Simulation summary

Pd₅Ag₂Sb (116) surface in I4/mmm, no. 139
functional: r2SCAN
E_surf: 1.3 J m⁻²

CdClF in R3̄m, no. 166
functional: r2SCAN+rVV10
average volume per atom: 19 A^3/atom

Y2BeAlBO7 in P21
functional: a fit to the RPA's screening (on r2SCAN's bands)
inverse screening length: 1.46 Å⁻¹

BiMg2FeO6 in R3
functional: HSE06, on the structure from r2SCAN+U
electronic contribution to the relative permittivity at the HSE06 level: 4.31

Ba₆Bi₃O in Cmc2₁, no. 36
functional: PBEsol
D_calc: 5.49 g/cm³
decomposition energy (negative if stable): 101 meV/atom
DOS(E_F): 0.63 per eV per atom

TlAs (331) surface in F4̄3m, no. 216
functional: r2SCAN
E_surf: 0.4 J m⁻²

Hg₃GeI₂ in Cmce, no. 64
functional: HSE06
calculated smallest valence-to-conduction band separation at the same k-point: 1.69 eV
calculated electronic band gap E_g with SOC included: 1.52 eV

Ca2BeSi2O7 in P-421m
functional: HSE06
calculated smallest valence-to-conduction band separation at the same k-point: 7.16 eV

alpha-WO₃ in P4/nmm, no. 129
functional: r2SCANh
average volume per atom: 14 A^3/atom
experiment: volume 13.83 Å³/atom (diffraction)

YHf₂Ru₃ in P4/mmm, no. 123
functional: PBEsol
heat of formation: -0.6 eV per atom

Hf3SiO8 in C2, wavelength: 193, thickness: 1200, diameter: 40, bias: 3, gap: HSE06, bands: semilocal
functional: HSE06, with r2SCAN's spin-orbit correction
calculated bandgap of the photodiode absorber: 6.30 eV

Zr₃O₃N₂ in Cmcm, no. 63
functional: HSE06+D3
heat of formation: -2.8 eV per atom

Hf₂Ti₃N₄ in P3̄m1, no. 164
functional: the Boltzmann equation for a metal (on r2SCAN's electron-phonon coupling, with PBEsol's spin-orbit correction)
r2SCAN electron mean free path at 300 K, including any spin-orbit correction: 4.1 nm
phonon-limited electrical resistivity at 300 K: 36.96 micro-ohm cm
ρ(300 K) for 8 nm × 8 nm wire (r2SCAN, SOC-corrected where applicable): 37.9 micro-ohm cm
Drude relaxation time at 300 K (r2SCAN, with any spin-orbit correction): 8.2 fs
maximum-to-minimum directional resistivity ratio from r2SCAN with any spin-orbit coupling correction: 1.79
ρ_ph(300 K) along the best-conducting direction (r2SCAN, SOC-corrected where applicable): 26.05 micro-ohm cm

Cs₂PtC₂ (213̄0) surface in P3̄m1, no. 164
functional: r2SCAN
E_surf: 0.3 J m⁻²

rock-salt YAs in Fm-3m
functional: r2SCAN
bulk modulus: 82 GPa

kesterite Cu₂ZnSnSe₄ in I4̄, no. 82
functional: r2SCAN
D_calc: 5.63 g/cm³
decomposition energy (negative if stable): 6 meV/atom
cohesive energy of the solid: 3.30 eV per atom
experiment: density 5.67 g/cm³